Computed values

We ran GW (G0W0 from HSE06) on CsMgH3 [R-3m] and found that its calculated band gap is 5.34 eV.
When alpha-AgSbS2 [C2/c, no. 15] is calculated with r²SCAN, the calculated band gap is 1.60 eV. When AgSbS2 (C2/c) is measured, the band gap is 1.7 eV (miargyrite).
When Na3Ba2V2Se8 [P2] is calculated with r²SCAN, the calculated band gap is 0.00 eV.
We ran r2SCAN+rVV10 on CsCd2Se3 (cesium cadmium selenide) [P2_1, no. 4] and found that its calculated band gap is 1.58 eV.
When KLaMg7As6 (potassium lanthanum magnesium arsenide) [R3, no. 146] is calculated with HSE06, the calculated band gap is 1.88 eV.
We ran HSE06 on PbGeF4 [P4/nmm] and found that its calculated band gap is 4.84 eV.
When BaZrSe3 (barium zirconium selenide) [Cmcm, no. 63] is calculated with HSE06, the calculated band gap is 0.90 eV.
When Cu2NiSn3S8 [R-3m] is calculated with r²SCAN, the calculated band gap is 0.65 eV.
We ran HSE06 on B-Nb2O5 and found that its calculated band gap is 4.11 eV. In experiments on Nb2O5 (phase not stated), the band gap is 3.48 eV.
When V2MoO8 [Cmm2] is calculated with DD-r2SCANH with spin-orbit coupling, the calculated band gap is 2.47 eV.
When LiAuF6 (lithium gold fluoride) [R-3, no. 148] is calculated with HSE06, the calculated band gap is 4.28 eV.
When TaNbOs intermetallic [Cmmm, no. 65] is calculated with r²SCAN, the calculated band gap is 0.00 eV.
When La3SbSe3 [R3c] is calculated with HSEsol, the calculated band gap is 0.94 eV.
When SnCl2 (tin chloride) [P6_3/m, no. 176] is calculated with HSE06, the calculated band gap is 3.65 eV. Measurements on SnCl2 (Pnma) find a band gap of 3.9 eV.
When CsLiHgCl4 [I-4] is calculated with HSEsol, the calculated band gap is 4.66 eV.
When SrTiN2 (strontium titanium nitride) [P4/nmm, no. 129] is calculated with DD-r2SCANH with spin-orbit coupling, the calculated band gap is 2.12 eV. Experimentally, it has a band gap of 1.63 eV (polycrystal, optical absorption edge).